Calculated properties

rhombohedral Bi2Pb4Te7 (space group #166), neutral v(Pb), Pb-rich by r²SCAN+rVV10 => defect formation energy 1.66 eV
monoclinic ScBiS3 (space group #11) by r²SCAN+rVV10 (remark: with spin-orbit coupling) => formation energy ΔEcp relative to the most competing phases 53 meV per atom
trigonal MgCa2O3 (space group #164), v(Mg) by the study of a defect (r²SCAN, against HSE06's band edges, with one trapped carrier's self-interaction removed) => defect formation energy (DFE) with EF at the center of the band gap, under defect-favoring growth conditions 0.41 eV
cubic Co3Mn5 (space group #229) by r²SCAN => shear modulus 101 GPa, E-modulus 247 GPa
tetragonal Pd4CaSb2 (space group #136), (101) surface plane by r²SCAN => specific surface energy 1.04 J/m2
ZrHg3 (space group Pm-3m), (111) surface by r²SCAN (remark: on (111), with the saddle 0.29 eV below the gas) => dissociative adsorption barrier of gas-phase H2O (r2SCAN) 0.00 eV
orthorhombic Rh2GeAs (space group #26) by r²SCAN => magnetic moment per atom 0.00 μB/atom
YSiTe3 (space group P-31m) by r²SCAN+rVV10 => theoretical band gap 1.13 eV
rhombohedral InCdSbTe (space group #160) by HSE06 => theoretical direct band gap 0.73 eV, theoretical band gap in the presence of spin-orbit coupling 0.46 eV
tetragonal CoLiAs (space group #129) by PBEsol => mean atomic volume 13.8 Å³ per atom
MgIn2Te2S2 (space group R-3m) by the study of doping limits (r²SCAN+rVV10, against HSE06's band edges) => p-type Fermi-level pinning energy above the valence-band maximum 1.30 eV
tetragonal AlTh2 (space group #140) by r²SCAN => incompressibility 70 GPa
MnWO4 (space group P2/c) by HSE06 => theoretical direct band gap 3.14 eV, theoretical band gap in the presence of spin-orbit coupling 3.04 eV
triclinic Zn24Mg7RaO32 (space group #1) by r²SCANh => theoretical band gap 2.72 eV
hexagonal Sr3SbBO3 (space group #194) by r²SCAN => shear modulus 39 GPa, E-modulus 95 GPa
Pr4Rh3Cu (space group Pmm2) by r²SCAN+rVV10 => enthalpy of formation -0.56 eV per atom
tetragonal CdCuZr (space group #129) by r²SCAN => incompressibility 98 GPa
orthorhombic In4Rh2Hf5 (space group #55) by r²SCAN => mean atomic volume 20.0 Å³ per atom; vs lab value: volume = 19.88 Å³/atom (diffraction)
tetragonal TiBaO3 (space group #99) by HSE06 => theoretical direct band gap 3.89 eV, theoretical band gap in the presence of spin-orbit coupling 3.37 eV, crystal density 6.00 g/cm^3, formation energy ΔEcp relative to the most competing phases -26 meV per atom; vs lab value: smallest direct gap = 3.05 eV (298 K, optical absorption), band gap = 3.3 eV (n-type), density = 6.017 g/cm³
orthorhombic VTi3 (space group #71), spin polarization neglected by r²SCAN => crystal density 4.99 g/cm^3, E_coh 4.55 eV per atom, DOS at the Fermi level 2.009 per eV per atom
Pd3Pb2P (space group Cmc21) by r²SCAN => shear modulus 33 GPa, E-modulus 90 GPa
orthorhombic ZrLu2CaN4 (space group #65), neutral v(N), N-rich by r²SCAN => defect formation energy 2.75 eV
KCu2TaSe4 (space group Ama2) by r²SCAN+rVV10 => enthalpy of formation -0.83 eV per atom
Sm2Ga2Se (space group R-3m), (01-15) surface by RPBE => RPBE adsorption energy of C 3.04 eV
rhombohedral Bi2PbTe4 (space group #166) by HSE06+D3 => theoretical band gap 0.77 eV; vs lab value: band gap = 0.23 eV (an indirect gap, at 17 K, by angle-resolved photoemission, on a single crystal)
hexagonal TiZr2N (space group #194), (10-12) surface plane by r²SCAN => specific surface energy 1.95 J/m2
tetragonal Sr8Sb4OF2 (space group #139) by r²SCAN+rVV10 => enthalpy of formation -2.13 eV per atom
tetragonal Mo2PrNaO8 (space group #82) by the study of doping limits (r²SCAN, against HSE06's band edges) => p-type Fermi-level pinning energy above the valence-band maximum 2.25 eV, n-type Fermi-level limit below EC 0.23 eV
tetragonal Ti8CuPb7O24 (space group #99) by r²SCAN (remark: the magnetic order is undecided) => magnetic moment per atom 0.03 μB/atom
monoclinic Sn3CrCu8Se4S8 (space group #8) by r²SCAN => enthalpy of formation -0.41 eV per atom
monoclinic Sc3SiTe2 (space group #12), (131) surface plane by r²SCAN => electron work function 3.66 eV
orthorhombic Co4ThLa (space group #47) by r²SCAN => enthalpy of formation -0.03 eV per atom